Computed values

Calculations on Hf2VNbO8 in Pmm2 with PBE yield a computed energy band gap of 0.00 eV.
Calculations on 1T-PtS2 with optB88-vdW yield an elastic tensor component C33 of 31.98 GPa, an elastic tensor component C44 of 29.97 GPa and a Poisson's ratio νH in the Hill approximation of 0.213.
Calculations on BaPbSn2O6 in Amm2, orthorhombic ((001) biaxial strain, ε = +1.6%) with vdW-DF-C09 yield an energy relative to the unstrained structure of 6.090 meV per atom and an avg. in-plane stress (+ = tension) of 4.133 GPa.
With r2SCAN, we obtain for SrHfO3 in P63/mmc, hexagonal (in the SrTiO3 lattice) an electron effective mass of 0.50 m₀.
With PBEsol, we obtain for chalcopyrite MgSiP2 in I-42d (-0.8% uniaxial strain along [001]) a hole effective mass (harmonic mean over directions) of 0.338 m₀, an energy relative to the unstrained structure of 0.128 meV per atom and a uniaxial stress (tension positive) of -0.235 GPa.
With PBE+U, we obtain for Ca2VGe2O8 in P4bm, tetragonal a ΔHf of -2.58 eV atom⁻¹.
Calculations on LaRu2Ge2 in I4/mmm, tetragonal ((110) biaxial strain, ε = -1%) with PBEsol (remark: without LO-TO splitting) yield a highest Γ-point phonon frequency of 295 cm⁻¹.
Calculations on Pd5CuSn6 in P-3m1, trigonal with SevenNet-l3i5 (machine-learned potential) yield a mean atomic volume of 20.5 Å³ per atom.
Calculations on NaSn2As2 in R-3m, rhombohedral ((0001) biaxial strain, ε = +1%) with PET-OMat-S (machine-learned potential) yield an energy relative to the unstrained structure of 1.699 meV per atom and an avg. in-plane stress (+ = tension) of 1.010 GPa.
Calculations on HfZr2TiO8 in Pm, monoclinic ([001] axis strained uniaxially by +1%) with PBEsol yield a mean atomic volume of 19.8 Å³ per atom.
Calculations on Pb3SnTi2O9 in Pmm2, orthorhombic with PBEsol (remark: without LO-TO splitting) yield a highest Γ-point phonon frequency of 746 cm⁻¹.
Calculations on TaZr2NbO8 in P-4m2, tetragonal (at 5 gigapascals) with PBE (remark: doubtful) yield a density of states within about 0.4 eV of the Fermi energy of 0.521 states/eV per atom.
With PBEsol, we obtain for wurtzite InP in P63mc, hexagonal (uniaxial ε_[1-100] = +1.6%, ε⊥ = 0) (remark: without LO-TO splitting) a highest Γ-point phonon frequency of 320 cm⁻¹. When unstrained InP (zinc blende (B3), F-43m) is measured, the highest zone-centre phonon is 306.9 cm⁻¹ (confocal micro-Raman).
Calculations on CdCu4O5 in I-4m2, tetragonal with PBEsol yield a density of states within about 0.2 eV of the Fermi energy of 0.985 states/eV per atom.
Calculations on MoZrC2 in P3m1 with r2SCAN yield a density of states within about 0.2 eV of the Fermi energy of 0.406 states/eV per atom.
With PBEsol, we obtain for Hg3S2Te in P3m1, trigonal (in the Cd3S2Te lattice) an elastic tensor component C44 of 9.47 GPa, a Poisson's ratio νH in the Hill approximation of 0.402, an isotropic aggregate VP of 3.051 km/s, an isotropic aggregate VS of 1.237 km/s and a θD^el of 137.8 K.